{"formula": "rhombohedral WS₂", "case": "biaxially strained by +2.4% in the (0001) plane", "xc": "PET-MAD-S 1.6+D3(BJ) (machine-learned potential)", "volume [Å³ per atom]": 18.6, "lab value": "unstrained WS2 (R3m): volume = 17.74 Å³/atom (diffraction)"}
{"formula": "KRuO3", "sg": "P21/m", "xc": "MACE-MPA-0 (machine-learned potential)", "volume [Å³ per atom]": 14.8}
{"formula": "CaIn₂SnO₆", "sg": "R3, No. 146", "xc": "r2SCAN", "mean electron effective mass [electron masses]": 0.26}
{"formula": "Mg3Ga2O6", "sg": "R3m", "xc": "HSE06", "theoretical smallest direct gap [eV]": 4.402}